{"formula": "ZnMgO2", "sg": "P3m1, #156", "case": "+1% uniaxial deformation along [0001]", "xc": "PET-OMAD-S+D3(BJ) (machine-learned potential)", "V/N [Å^3/atom]": 12}
{"formula": "Al7GaN8", "sg": "P3m1, #156", "case": "1.5 GPa", "xc": "PET-OMat-S+D3(BJ) (machine-learned potential)", "V/N [Å^3/atom]": 10}
{"formula": "GaIn3Se2S2", "sg": "R3m, #160", "xc": "MACE-MPA-0+D3(BJ) (machine-learned potential)", "V/N [Å^3/atom]": 27}
{"formula": "InBr", "sg": "Cmcm, #63", "case": "-2% uniaxial deformation along [100]", "xc": "LDA", "V/N [Å^3/atom]": 28, "experimental value": "unstrained InBr (Cmcm): volume = 32.67 Å³/atom (diffraction)"}
{"formula": "Co2Pd3Si10", "sg": "I4/mmm", "xc": "PBEsol", "V/N [Å^3/atom]": 14}
{"formula": "Sc4MgP4O", "sg": "P-43m, #215", "xc": "MACE-MPA-0 (machine-learned potential)", "V/N [Å^3/atom]": 19}
{"formula": "Al5GaIn2N8", "sg": "P3m1, #156", "case": "under biaxial strain of -0.8% in the (0001) plane", "xc": "PBE", "V/N [Å^3/atom]": 12}
{"formula": "Ni6GeSi5", "sg": "Pmm2, #25", "case": "under biaxial strain of -2.4% in the (001) plane", "xc": "GFN1-xTB (tight binding)", "remark": "doubtful: it relaxed to a cell whose proportions differ from the given one's by over 8%", "V/N [Å^3/atom]": 13}
{"formula": "TaLuO4", "sg": "P-4m2, #115", "xc": "LDA", "V/N [Å^3/atom]": 11, "experimental value": "TaLuO4 (P2/c): volume = 11.92 Å³/atom (diffraction)"}
{"formula": "InSc4B2N7", "sg": "Cm, #8", "xc": "PBE", "V/N [Å^3/atom]": 12}
{"formula": "Ni4PdCoFe2", "sg": "Pmmm, #47", "xc": "PBEsol", "V/N [Å^3/atom]": 11}
{"formula": "GaInCu2Se4", "sg": "C2, #5", "xc": "MACE-MPA-0 (machine-learned potential)", "V/N [Å^3/atom]": 24}
{"formula": "HfSiO4", "sg": "I-4m2", "case": "+1.5% biaxial strain in the (001) plane", "xc": "SevenNet-l3i5 (machine-learned potential)", "V/N [Å^3/atom]": 12, "experimental value": "unstrained HfSiO4 (I41/amd): volume = 10.73 Å³/atom (diffraction)"}
{"formula": "Mo3NbTaW", "sg": "Cmm2, #35", "xc": "PET-OMat-S (machine-learned potential)", "V/N [Å^3/atom]": 17}
{"formula": "HgCd3S3Se", "sg": "Pm, #6", "xc": "PBEsol", "V/N [Å^3/atom]": 26}
{"formula": "LiMg2Pt", "sg": "Fm-3m", "case": "+2% biaxial strain in the (111) plane", "xc": "PET-OMAD-S (machine-learned potential)", "V/N [Å^3/atom]": 17}
{"formula": "Sn3Ge3Si6N16", "sg": "P1, #1", "xc": "PET-OMat-S+D3(BJ) (machine-learned potential)", "V/N [Å^3/atom]": 12}
{"formula": "TiSi", "sg": "F-43m, #216", "xc": "PET-MAD-S 1.6 (machine-learned potential)", "V/N [Å^3/atom]": 24}
{"formula": "TiZrPb2O6", "sg": "R3m, #160", "xc": "r2SCAN", "V/N [Å^3/atom]": 14}
{"formula": "CuAl", "sg": "Pm-3m, #221", "case": "2 GPa", "xc": "AM05", "V/N [Å^3/atom]": 13, "experimental value": "CuAl (C2/m) at ambient pressure: volume = 14.03 Å³/atom (diffraction)"}
{"formula": "ZnSiN2", "sg": "R3m, #160", "xc": "PBE+D3", "V/N [Å^3/atom]": 11}
{"formula": "YSc2InN4", "sg": "Cccm", "xc": "PBEsol", "V/N [Å^3/atom]": 12}
{"formula": "In2CTe", "sg": "R3m, #160", "case": "under biaxial strain of -2% in the (0001) plane", "xc": "PBE", "V/N [Å^3/atom]": 25}
{"formula": "Zn2NaKF6", "sg": "Fm-3m, #225", "xc": "PBE", "V/N [Å^3/atom]": 14}